When r-BN is calculated with DFT-HSE06, the computed largest E_g near the Fermi energy is 5.427 eV and the computed energy gap between occupied and unoccupied states is 5.427 eV. Experimentally, it has an optical gap of 5.95 eV (3-layer polytype, 8 K, micro-photoluminescence).